Computed values

* silver(I) tetrafluoroborate (Cmcm, No. 63): SevenNet-0+D3(BJ) (machine-learned potential) V/N 13.7 Å^3/atom; vs observed: AgBF4 (Pnma): volume = 12.09 Å³/atom (diffraction)
* chromium disilicide (P6₄22, No. 181), -1.2% uniaxial strain along [0001]: PBE V/N 11.8 Å^3/atom; vs observed: unstrained CrSi2 (P6422): volume = 12.02 Å³/atom (diffraction)
* InGaSeTe (Fmmm, No. 69), +2.25% biaxial strain in the (001) plane: PBE V/N 30.0 Å^3/atom
* Chevrel-phase Mo₆InSe₈, +1% biaxial strain in the (0001) plane: GFN1-xTB (tight binding) V/N 20.2 Å^3/atom
* In2NBr (P-6m2): rVV10 V/N 26.6 Å^3/atom
* MgCdSiGeO6 (R3): r2SCAN V/N 9.4 Å^3/atom
* ordered Cd₀.₈Hg₀.₂S (Imm2, No. 44): PBEsol V/N 24.8 Å^3/atom
* gallium phosphide (P6₃/mmc, No. 194): GFN1-xTB (tight binding) (remark: doubtful: it relaxed to a cell whose proportions differ from the given one's by over 8%) V/N 30.7 Å^3/atom; vs observed: GaP (F-43m): volume = 20.24 Å³/atom (diffraction)